Simulation summary

orthorhombic HfTi3CN3 (Amm2, #38), ε_biax = +0.75% in the (100) plane; PBE; lattice parameter a 3.073 Å; b-axis lattice constant 8.765 Å; unit-cell parameter c 6.211 Å; ρ 7.467 g cm⁻³; mean nearest-neighbor separation 2.155 Å; shortest N–neighbor distance in the first coordination shell 2.160 Å
ThO2 (Pnma); r2SCAN; ε(0) 36 [experiment: ThO2 (Fm-3m): static permittivity 18.9 (low-frequency dielectric measurement)]
Ag2Cu3AuSn2 (Pm), -1% biaxial strain in the (001) plane; revPBE; calculated E_gap 0.0 eV
rock-salt zirconium nitride; LDA; elastic stiffness coefficient c44 129.1 GPa; polycrystalline Poisson's ratio ν (Hill average) 0.250; polycrystalline longitudinal sound velocity 8.236 km s⁻¹; vt (polycrystal) 4.753 km s⁻¹; Debye temperature derived from elastic moduli 694.4 K [experiment: C44 138 GPa (rock salt), Poisson's ratio 0.26, Debye temperature 515 K (B1, calorimetric, computed per mole of metal atoms, not per mole of all atoms, low-temperature specific heat)]
rhombohedral IGZO (R3m, #160), under uniaxial strain of -0.5% in the [0001] direction; PBEsol; V/N 12 Å^3/atom
trigonal ReMo3S4Se4 (P3m1, #156); RPBE; electronic density of states near the Fermi level (within about 0.4 eV) 0.261 states/eV per atom
tetragonal InNiCuF6 (P4_2nm, #102); PBE+U; lattice parameter a 4.928 Å; unit-cell parameter c 9.874 Å
monoclinic SiGeO4 (P2_1, #4); rSCAN; average electron effective mass 0.53 mₑ